First-principles data

With HSE06, we obtain for ZnBeGe$_{2}$N$_{4}$ in Pc, #7 a calculated minimum direct band gap of 3.97 eV and a calculated band gap in the presence of spin-orbit coupling of 3.97 eV.

With HSE06, we obtain for Sr$_{4}$Cr$_{3}$O$_{9}$ in P3, #143 a calculated minimum direct band gap of 1.38 eV.

Calculations on Cu2ZnSnSe4 in I-42m with HSE06 yield a calculated minimum direct band gap of 0.61 eV and a calculated band gap in the presence of spin-orbit coupling of 0.53 eV. Experimentally, Cu2ZnSnSe4 (kesterite, I-4) has a band gap of 1.0 eV (approximate value). Experimentally, Cu2ZnSnSe4 (tetragonal (kesterite or stannite), I-4) has a band gap of 0.95 eV (300 K, spectroscopic ellipsometry).

Calculations on chalcopyrite BeSnAs$_{2}$ in I$\bar{4}$2d, #122 with r2SCANh yield a calculated minimum direct band gap of 1.66 eV, a calculated band gap in the presence of spin-orbit coupling of 1.33 eV, a calculated density of 5.21 g/cc and a formation energy with respect to competing phases of -75 meV/atom.

Calculations on Rb$_{2}$ZnGeTe$_{4}$ in I$\bar{4}$2m, #121 with HSE06 yield a calculated minimum direct band gap of 1.69 eV, a calculated band gap in the presence of spin-orbit coupling of 1.14 eV, a calculated density of 4.82 g/cc and a formation energy with respect to competing phases of 14 meV/atom.

Calculations on Sr$_{2}$AuP in P2$_{1}$/m, #11 with HSE06 yield a calculated minimum direct band gap of 1.27 eV and a calculated band gap in the presence of spin-orbit coupling of 1.21 eV.

Calculations on LuTa$_{3}$O$_{9}$ in P2$_{1}$/m, #11 with HSE06 yield a calculated minimum direct band gap of 5.11 eV.

With HSE06, we obtain for RbInTe2 in I4/mcm a calculated minimum direct band gap of 2.24 eV, a calculated band gap in the presence of spin-orbit coupling of 1.68 eV, a calculated density of 5.01 g/cc and a formation energy with respect to competing phases of -53 meV/atom.